CaCu5-type LaCo5 (P6/mmm) / PBEsol / ρ_calc 8.720 g/cm^3 / average nearest-neighbour interatomic distance 2.494 Å / lattice constant a 4.928 Å / c-axis lattice parameter 3.926 Å / avg. NN distance at the La site (18 neighbors) 3.049 Å [experiment: density = 8.03 g/cm³ (approximate), a = 5.12, c = 3.98 Å]
Ga4AlBSb6 (Cm, No. 8) / PBEsol / ρ_calc 5.428 g/cm^3 / average nearest-neighbour interatomic distance 2.523 Å / lattice constant a 15.73 Å / length of lattice vector b 4.207 Å / c-axis lattice parameter 10.06 Å / conventional-cell β 105.8 °
Cs2AuAsCl6 (P4/mmm, No. 123) / PBEsol / ρ_calc 4.511 g/cm^3 / average nearest-neighbour interatomic distance 2.716 Å / lattice constant a 5.036 Å / c-axis lattice parameter 10.89 Å / avg. NN distance at the As site (6 neighbors) 2.502 Å
manganese mononitride (MnN) (Fm-3m, No. 225) / PBEsol (remark: not the ground state) / ρ_calc 6.934 g/cm^3 / average nearest-neighbour interatomic distance 2.021 Å / lattice constant a 4.042 Å / avg. NN distance at the Mn site (6 neighbors) 2.021 Å
S (P3221) / PBEsol / ρ_calc 2.136 g/cm^3 / average nearest-neighbour interatomic distance 2.069 Å / lattice constant a 4.436 Å / c-axis lattice parameter 4.387 Å / avg. NN distance at the S site (2 neighbors) 2.069 Å [experiment: S (α, orthorhombic, Fddd): density = 2 g/cm³]
HfNbCN (P3m1, No. 156) / PBE / ρ_calc 10.38 g/cm^3 / average nearest-neighbour interatomic distance 2.277 Å / lattice constant a 3.084 Å / c-axis lattice parameter 5.774 Å / avg. NN distance at the Hf site (6 neighbors) 2.316 Å
ordered CdTe0.25Se0.75 (P-43m, No. 215) / PBEsol / ρ_calc 5.694 g/cm^3 / average nearest-neighbour interatomic distance 2.667 Å / lattice constant a 6.192 Å / avg. NN distance at the Cd site (4 neighbors) 2.682 Å
Ga3AlN3As (P3m1, No. 156) / PBEsol / ρ_calc 5.455 g/cm^3 / average nearest-neighbour interatomic distance 1.999 Å / lattice constant a 3.305 Å / c-axis lattice parameter 11.36 Å / average first-shell bond length around the Ga site 1.985 Å